Simulation summary

Ga2TiS5 (P3m1)
functional: r2SCAN+rVV10
volume per atom: 20 Å^3/atom

Mo2CoSn (Pnma)
functional: r²SCAN
volume per atom: 16 Å^3/atom

Fe$_2$CrY$_2$CaC$_6$ (Amm2, #38)
functional: r²SCAN
volume per atom: 13 Å^3/atom

NaBaInTeO6 (P-6c2)
functional: r²SCAN
volume per atom: 15 Å^3/atom

CoFe$_3$Sb$_4$ (P$\bar{3}$m1, #164)
functional: r²SCAN
volume per atom: 18 Å^3/atom

AuFe$_2$As (Cm, #8)
functional: r2SCAN+rVV10
volume per atom: 15 Å^3/atom

Al$_2$NiMgO$_6$ (R$\bar{3}$, #148)
functional: r²SCAN
volume per atom: 9 Å^3/atom

RuGa$_5$O$_4$ (C2/m, #12)
functional: r²SCAN
volume per atom: 12 Å^3/atom

Ni$_3$NbSe$_5$ (P$\bar{3}$, #147)
functional: r2SCAN+rVV10
volume per atom: 18 Å^3/atom

Cu$_2$PF (P$\bar{1}$, #2)
functional: r2SCAN+rVV10
volume per atom: 13 Å^3/atom

Mn3GeN (Cmcm)
functional: r²SCAN
volume per atom: 13 Å^3/atom

GaInNi$_2$O$_5$ (C2/m, #12)
functional: r2SCAN+U
volume per atom: 11 Å^3/atom

Ti$_3$LaO$_6$ (P6$_3$/mcm, #193)
functional: r2SCAN+U
volume per atom: 13 Å^3/atom

Zn2ZrO4 (Pca21)
functional: r²SCAN
volume per atom: 11 Å^3/atom

CaTiVCoCu (R-3m)
functional: r²SCAN
volume per atom: 19 Å^3/atom

strontium peroxide (P$\bar{6}$m2, #187)
functional: r²SCAN
volume per atom: 17 Å^3/atom
observed: SrO2 (I4/mmm): volume = 13.76 Å³/atom (diffraction)

Sn$_2$Ba (P$\bar{3}$m1, #164)
functional: r²SCAN
volume per atom: 36 Å^3/atom
observed: volume = 34.65 Å³/atom (293 K, diffraction)

Sr$_5$O$_4$ (Cmcm, #63)
functional: r²SCAN
volume per atom: 22 Å^3/atom

V7O13 (P-1)
functional: r²SCAN
volume per atom: 10 Å^3/atom
observed: volume = 9.93 Å³/atom (diffraction)

AlGaZnAs$_2$Se (P3m1, #156)
functional: HSE06
volume per atom: 23 Å^3/atom

Cu$_2$TaSrAs$_3$ (Pnma, #62)
functional: r2SCAN+rVV10
volume per atom: 19 Å^3/atom

CrNaP$_2$S$_6$ (P2$_1$/c, #14)
functional: r²SCAN
volume per atom: 23 Å^3/atom

HfPtTeSe$_6$ (P3m1, #156)
functional: r²SCAN
volume per atom: 26 Å^3/atom

AuAl (Pnma), no spin
functional: r²SCAN
volume per atom: 17 Å^3/atom